We ran DFT (r2SCAN) on hexagonal Y₂PTe (No. 194) and found that its atomic volume is 26.0 Å^3/atom.

When monoclinic La₂Ni₃Si₂ (No. 12) is calculated with PET-OMat-S (machine-learned potential), the atomic volume is 18.0 Å^3/atom. When La2Ni3Si2 (P21/c) is measured, the volume is 18.65 Å³/atom (293 K, diffraction).